{"compound": "ZrPtSi", "space_group": "P4222", "system": "-0.5% uniaxial strain along [100]", "method": "PET-OMAD-S (machine-learned potential)", "atomic volume [Å³ per atom]": 19, "observed": "unstrained ZrPtSi (Pnma): volume = 16.17 Å³/atom (295 K, diffraction)"}
{"compound": "Sr2TiMoO6", "space_group": "I4/m", "method": "r2SCAN meta-GGA", "remark": "doubtful", "atomic volume [Å³ per atom]": 12}
{"compound": "tetragonal CdMnTe2", "space_group": "I-42d, No. 122", "method": "r2SCAN meta-GGA", "remark": "not the ground state; doubtful: it includes the strain energy of another functional's geometry", "formation energy from the elements [eV/atom]": -0.6}
{"compound": "CuPt-ordered In2AsSb", "space_group": "R3m, No. 160", "method": "GGA-PBE", "formation energy from the elements [eV/atom]": -0.2}
{"compound": "KLaHf2O6", "space_group": "Amm2", "method": "PBE0@PBE", "calculated bandgap [eV]": 6.2}
{"compound": "Fe4PbSi3", "space_group": "R3", "system": "on the lattice of Fe4GeSi3", "method": "GGA-PBE", "mean density of states in a window of roughly ±0.2 eV centred on EF [states/eV per atom]": 0.883}
{"compound": "hexagonal MoSiC2", "space_group": "P63mc, No. 186", "system": "at 6 GPa", "method": "GGA-PBE", "atomic volume [Å³ per atom]": 11}
{"compound": "B2 VRu", "space_group": "Pm-3m", "system": "+2% biaxial strain in the (001) plane, other dimensions held", "method": "WC", "mean density of states in a window of roughly ±0.2 eV centred on EF [states/eV per atom]": 1.598, "mean Fermi velocity ⟨vF⟩ [10⁵ m/s]": 3.002}
{"compound": "rhombohedral NiZn", "space_group": "R-3m, No. 166", "system": "started as C2/m", "method": "MACE-MPA-0 (machine-learned potential)", "total energy with respect to the CsCl structure type [meV per atom]": 100.0}
{"compound": "trigonal Sr3SiSe", "space_group": "P3m1, No. 156", "system": "at 2 GPa", "method": "GGA-PBEsol", "atomic volume [Å³ per atom]": 31}
{"compound": "tetragonal MgAg2SiSe4", "space_group": "I-4, No. 82", "method": "MACE-MPA-0 (machine-learned potential)", "atomic volume [Å³ per atom]": 26}
{"compound": "monoclinic SnCdGe2N4", "space_group": "Cm, No. 8", "method": "GGA-PBEsol", "density [g/cm^3]": 6.654, "mean nearest-neighbour distance [angstrom]": 1.929, "lattice constant a [angstrom]": 8.846, "b-axis length [angstrom]": 5.664, "unit-cell edge length c [angstrom]": 5.163, "∠(a, c) of the conventional cell [°]": 123.5}
{"compound": "Rb2AgBiCl6", "space_group": "P4/mmm", "system": "at 4 GPa", "method": "PET-MAD-S 1.6 (machine-learned potential)", "atomic volume [Å³ per atom]": 28}
{"compound": "cubic CaCo2O4", "space_group": "Fd-3m, No. 227", "method": "PBE+rVV10L+U", "remark": "doubtful: it includes the strain energy of another functional's geometry", "energy difference ΔE with respect to the Pnma phase [meV per atom]": 73.77}
{"compound": "monoclinic Ge4Se3Te", "space_group": "Pm, No. 6", "system": "-2% biaxial strain in the (001) plane", "method": "GW (G0W0 from PBE)", "calculated bandgap [eV]": 0.4}
{"compound": "rhombohedral Co3RuSi4", "space_group": "R3, No. 146", "method": "GGA-PBE", "magnetic moment per atom [μ_B/atom]": 0.1}
{"compound": "rhombohedral Mg6SSe5", "space_group": "R3, No. 146", "method": "SevenNet-l3i5 (machine-learned potential)", "formation energy from the elements [eV/atom]": -1.3}
{"compound": "K2S2O4ClF", "space_group": "Pm", "system": "-2% uniaxial strain along [100]", "method": "GGA-PBEsol", "remark": "doubtful", "hole effective mass mh* harmonically averaged over directions [m_e]": 0.577}
{"compound": "rhombohedral perovskite BiAlO3", "method": "HSE06@PBE", "calculated bandgap [eV]": 4.0}
{"compound": "hexagonal AlIn2GaO6", "space_group": "P-6m2, No. 187", "method": "GGA-PBE", "me* [m_e]": 0.22}
{"compound": "tetragonal BaCaTi2O6", "space_group": "P4/mmm, No. 123", "system": "+2% uniaxial strain along [001]", "method": "rigid-ion Morse (force field)", "strain energy Es [meV per atom]": 2.418, "uniaxial stress (tension positive) [GPa]": 3.111}
{"compound": "orthorhombic TiWO5", "space_group": "Pmn21, No. 31", "method": "GGA-PBE", "remark": "doubtful: it includes the strain energy of another functional's geometry", "formation energy from the elements [eV/atom]": -2.4}
{"compound": "Ba2CuWSe6", "space_group": "I4/m", "method": "PET-OMat-S (machine-learned potential)", "C44 [GPa]": 4.62, "ν (Hill average)": 0.379, "polycrystalline longitudinal sound velocity [km/s]": 3.137, "transverse acoustic velocity vT in polycrystalline form [km/s]": 1.383, "Debye temperature (elastic) [K]": 155.7}
{"compound": "rock-salt rubidium iodide", "space_group": "Fm-3m, No. 225", "method": "GW (G0W0 from LDA)", "calculated bandgap [eV]": 5.9, "observed": "band gap = 6.1 eV (rocksalt)"}